Computed values

We ran PET-OMat-S (machine-learned potential) on Ta4CoSi (I422) and found that its volume is 15.9 Å³ per atom.

When Cu4Ni2Sn3Sb3 (R32) is calculated with WC, the volume is 18.1 Å³ per atom.

When Hg5Se4Te (R3m) (+2.4% [0001] uniaxial strain) is calculated with PBEsol, the volume is 30.2 Å³ per atom.

When tetrataenite (NiFe) ((110) in-plane biaxial strain of +0.5%) is calculated with HSE06 (remark: doubtful: it relaxed to a cell whose proportions differ from the given one's by over 8%), the volume is 12.0 Å³ per atom. Experimentally, unstrained NiFe (P4/mmm) has a volume of 11.49 Å³/atom (diffraction).

When hexagonal close-packed Ru (+3% [11-20] uniaxial strain) is calculated with LDA, the volume is 13.3 Å³ per atom. Experiment gives unstrained Ru (P63/mmc) a volume of 13.55 Å³/atom (diffraction).

We ran LDA on ZnGa3 (I4/mmm) and found that its volume is 16.3 Å³ per atom.

We ran PBEsol on Mg3CaO4 (Cmmm) and found that its volume is 10.5 Å³ per atom.

We ran r²SCAN on LaPtBiO6 (P312) and found that its volume is 14.6 Å³ per atom.

We ran PBEsol on Ba3Ca (Pmm2) and found that its volume is 52.8 Å³ per atom.

When Si3C (P3m1) (at p = 3 GPa) is calculated with PBEsol (remark: doubtful: the cell's symmetry or starting geometry may have kept it from a lower structure), the volume is 14.1 Å³ per atom.

When GaBNAs (Amm2) is calculated with rev-vdW-DF2, the volume is 16.7 Å³ per atom.

When CaSc2ZrO6 (R3) (at p = 7.5 GPa) is calculated with r²SCAN+D3(BJ), the volume is 11.9 Å³ per atom.

When C2FNO (P-1) is calculated with r²SCAN+D3(BJ), the volume is 14.6 Å³ per atom.

We ran HSE03 on InAl2NSb2 (Cm) and found that its volume is 23.1 Å³ per atom.

When BaRu2P2 (Fmmm) is calculated with PBEsol, the volume is 19.2 Å³ per atom.

When Ni2CuAg5 (P2/m) is calculated with PET-OMat-S (machine-learned potential), the volume is 15.3 Å³ per atom.

We ran LDA on Cs4AuBr3 (Cmmm) and found that its volume is 42.7 Å³ per atom.

When VNb2CN2 (I4/mmm) is calculated with r²SCAN+D3(BJ)+SOC, the volume is 10.3 Å³ per atom.

We ran r²SCAN+rVV10 on LaHCl2 (R3m) and found that its volume is 22.6 Å³ per atom.

We ran HSE06 on Al3InO4 (Amm2) and found that its volume is 14.0 Å³ per atom.

When Ga5As2Sb3 (R-3m) is calculated with HSE12, the volume is 21.6 Å³ per atom.

When ScTa2Fe3 (P4/mmm) is calculated with PET-OMat-S (machine-learned potential), the volume is 14.6 Å³ per atom.

We ran LDA on gray As (R-3m) and found that its volume is 20.4 Å³ per atom. Measurements on As (R-3m) find a volume of 21.30 Å³/atom (4 K, diffraction).

When SrGaTlS4 (P4/nbm) is calculated with PBEsol, the volume is 24.0 Å³ per atom.